DFT results

With HSE06 hybrid DFT, we obtain for the P_Si defect (site 3 of 8) in GeSi7 in P-4m2 (doped with 3.57% phosphorus) a theoretical maximum gap around the Fermi energy of 0.589 eV and a theoretical HOMO-LUMO energy gap ΔE_HL of 0.000 eV.

With HSE06+D3(BJ), we obtain for ZrI3 in P63/mcm a theoretical maximum gap around the Fermi energy of 0.569 eV and a theoretical HOMO-LUMO energy gap ΔE_HL of 0.000 eV.

With HSE06 hybrid DFT, we obtain for a neutral Cu interstitial in Si4CGe3 in C2 (64-atom cell) a theoretical maximum gap around the Fermi energy of 0.807 eV and a theoretical HOMO-LUMO energy gap ΔE_HL of 0.000 eV.

Calculations on the v_Li[0] defect in BiTlLiCs in R3m (32-atom supercell) with HSE06 hybrid DFT yield a theoretical maximum gap around the Fermi energy of 0.602 eV and a theoretical HOMO-LUMO energy gap ΔE_HL of 0.000 eV.

Calculations on the v_Te[0] defect (site 3 of 3) in SnPb4Se2Te3 in Imm2 (30-atom supercell) with HSE06 hybrid DFT yield a theoretical maximum gap around the Fermi energy of 0.463 eV and a theoretical HOMO-LUMO energy gap ΔE_HL of 0.463 eV.

Calculations on the Zr_Ti defect in VTiMnSe4 in P1 (site fraction 1/4) with sX-LDA yield a theoretical maximum gap around the Fermi energy of 0.905 eV, a theoretical HOMO-LUMO energy gap ΔE_HL of 0.905 eV, a net spin magnetization integrated over the cell of 0.000 μ_B and a highest spin magnetic moment among all atomic sites of 4.670 μ_B.

Calculations on the Sr_La defect in Al3LaO6 in C2/c (site fraction 1/4) with DFT (PBEsol) yield a theoretical maximum gap around the Fermi energy of 3.865 eV and a theoretical HOMO-LUMO energy gap ΔE_HL of 0.035 eV.

Calculations on GaBi3O6 in P21/c with r2SCAN meta-GGA yield a theoretical maximum gap around the Fermi energy of 2.486 eV and a theoretical HOMO-LUMO energy gap ΔE_HL of 2.486 eV.

With r2SCAN+rVV10, we obtain for scheelite-type BaWO4 in I41/a a theoretical maximum gap around the Fermi energy of 5.223 eV and a theoretical HOMO-LUMO energy gap ΔE_HL of 5.223 eV.

With TPSSh, we obtain for the v_Ti[0] defect in TiLi2N2 in P-3m1 (45-atom supercell) (remark: doubtful: the moment doesn't fit the electron count, so bands are partly filled on this k-mesh) a theoretical maximum gap around the Fermi energy of 1.054 eV, a theoretical HOMO-LUMO energy gap ΔE_HL of 0.000 eV, a net spin magnetization integrated over the cell of 3 μ_B and a highest spin magnetic moment among all atomic sites of 0.351 μ_B.

With HSE06 hybrid DFT, we obtain for In substituting for Pb (site 2 of 2) in PbO in P212121 (1 in 16) a theoretical maximum gap around the Fermi energy of 1.369 eV, a theoretical HOMO-LUMO energy gap ΔE_HL of 1.369 eV, a net spin magnetization integrated over the cell of 1 μ_B and a highest spin magnetic moment among all atomic sites of 0.116 μ_B. In experiments on undoped PbO (tetragonal, P4/nmm), the band gap is 1.9 eV (indirect).

Calculations on the Cs_Ba defect in CrBaS2 in P4/nmm (site fraction 1/8) with HISS yield a theoretical maximum gap around the Fermi energy of 1.608 eV, a theoretical HOMO-LUMO energy gap ΔE_HL of 1.608 eV, a net spin magnetization integrated over the cell of 1 μ_B and a highest spin magnetic moment among all atomic sites of 3.565 μ_B.

Calculations on LuLiC2O6 in R-3 with HSE12 yield a theoretical maximum gap around the Fermi energy of 7.162 eV and a theoretical HOMO-LUMO energy gap ΔE_HL of 7.162 eV.

Calculations on Ga6AlP3As4 in Imm2 with HSE06 hybrid DFT yield a theoretical maximum gap around the Fermi energy of 2.031 eV and a theoretical HOMO-LUMO energy gap ΔE_HL of 2.031 eV.

Calculations on the Pb_In defect (site 1 of 2) in AlInScN3 in P3m1 (site fraction 1/6) with DFT (PBEsol) yield a theoretical maximum gap around the Fermi energy of 0.713 eV and a theoretical HOMO-LUMO energy gap ΔE_HL of 0.000 eV.

With RS-DDH, we obtain for ZrGe2Si3N8 in Imm2 a theoretical maximum gap around the Fermi energy of 3.141 eV and a theoretical HOMO-LUMO energy gap ΔE_HL of 3.141 eV.

Calculations on the Bi_Sn defect in SnCdNa2Br6 in R3 (site fraction 1/4) with DFT (PBEsol) yield a theoretical maximum gap around the Fermi energy of 1.719 eV and a theoretical HOMO-LUMO energy gap ΔE_HL of 0.000 eV.

With r2SCAN meta-GGA, we obtain for AgNaF6 in R-3 a theoretical maximum gap around the Fermi energy of 1.925 eV and a theoretical HOMO-LUMO energy gap ΔE_HL of 1.925 eV.

With HSE06 hybrid DFT, we obtain for Hg3MgTe4 in Pmn21 a theoretical maximum gap around the Fermi energy of 0.849 eV and a theoretical HOMO-LUMO energy gap ΔE_HL of 0.849 eV.

With HSE12, we obtain for AuSrSbTe3 in P21/m a theoretical maximum gap around the Fermi energy of 1.090 eV and a theoretical HOMO-LUMO energy gap ΔE_HL of 1.090 eV.

With HSE06 hybrid DFT, we obtain for Cl substituting for S (site 3 of 3) in Cd5S3Te2 in Cm (1 in 9) a theoretical maximum gap around the Fermi energy of 1.159 eV and a theoretical HOMO-LUMO energy gap ΔE_HL of 0.000 eV. As measured, CdS0.6Te0.4 (alloy) has an optical gap of 1.54 eV (film, direct allowed transition, Tauc plot).

Calculations on Br substituting for O in GeO in Pca21 (1 in 16) with HSE06 hybrid DFT yield a theoretical maximum gap around the Fermi energy of 0.933 eV, a theoretical HOMO-LUMO energy gap ΔE_HL of 0.933 eV, a net spin magnetization integrated over the cell of 1 μ_B and a highest spin magnetic moment among all atomic sites of 0.114 μ_B.

Calculations on the v_As[0] defect (site 3 of 4) in AlGa2PAs2 in C2 (48-atom supercell) with HSE06 hybrid DFT yield a theoretical maximum gap around the Fermi energy of 0.740 eV, a theoretical HOMO-LUMO energy gap ΔE_HL of 0.568 eV, a net spin magnetization integrated over the cell of 1 μ_B and a highest spin magnetic moment among all atomic sites of 0.183 μ_B.

With DFT (PBEsol), we obtain for a neutral Mn-on-Ti antisite in Ba3Ti2MnO9 in P-3m1 (45-atom cell) (remark: doubtful: the cells may differ in a second way, such as a distortion that only some of them made, so their differences needn't come from the stated change) a theoretical maximum gap around the Fermi energy of 1.054 eV and a theoretical HOMO-LUMO energy gap ΔE_HL of 1.054 eV.

With r2SCAN meta-GGA, we obtain for the Br_Te defect (next to 3 Bi) in a sheet of ScGeBiTe4 (site fraction 1/16) a theoretical maximum gap around the Fermi energy of 0.638 eV and a theoretical HOMO-LUMO energy gap ΔE_HL of 0.000 eV.

Calculations on the N_C defect in AlYCO in P63mc (site fraction 1/8) with HSE06 hybrid DFT yield a theoretical maximum gap around the Fermi energy of 1.830 eV and a theoretical HOMO-LUMO energy gap ΔE_HL of 0.000 eV.

With HSE06@PBE, we obtain for BaS2 in C2/c a theoretical maximum gap around the Fermi energy of 2.724 eV and a theoretical HOMO-LUMO energy gap ΔE_HL of 2.724 eV. In the lab, BaS2 (C2/c) shows a band gap of 2.7 eV (film, 295 K, optical transmission).

Calculations on GaF3 in Cmcm with GW (G0W0 from r2SCAN) yield a theoretical maximum gap around the Fermi energy of 9.811 eV and a theoretical HOMO-LUMO energy gap ΔE_HL of 9.811 eV. In the lab, GaF3 (rhombohedral, R-3c) shows a band gap of 9.6 eV.

With DFT-LDA, we obtain for Ta substituting for Sn in rock-salt SnTe in Fm-3m (1 in 16) (remark: doubtful: the moment doesn't fit the electron count, so bands are partly filled on this k-mesh) a theoretical maximum gap around the Fermi energy of 0.354 eV and a theoretical HOMO-LUMO energy gap ΔE_HL of 0.000 eV. Experiment gives undoped SnTe (rock salt, Fm-3m) a band gap of 0.18 eV.

With HISS, we obtain for the W_Mo defect in ZnTeMoO6 in P21212 (site fraction 1/4) a theoretical maximum gap around the Fermi energy of 4.679 eV and a theoretical HOMO-LUMO energy gap ΔE_HL of 4.679 eV.

Calculations on the P_S defect in Li4SSe in P4/mmm (site fraction 1/4) with r2SCAN meta-GGA yield a theoretical maximum gap around the Fermi energy of 1.886 eV and a theoretical HOMO-LUMO energy gap ΔE_HL of 0.030 eV.

With DSH, we obtain for the Sc_Ba defect in TaLaBa2O6 in R-3 (site fraction 1/8) a theoretical maximum gap around the Fermi energy of 4.117 eV, a theoretical HOMO-LUMO energy gap ΔE_HL of 2.040 eV, a net spin magnetization integrated over the cell of 1 μ_B and a highest spin magnetic moment among all atomic sites of 0.342 μ_B.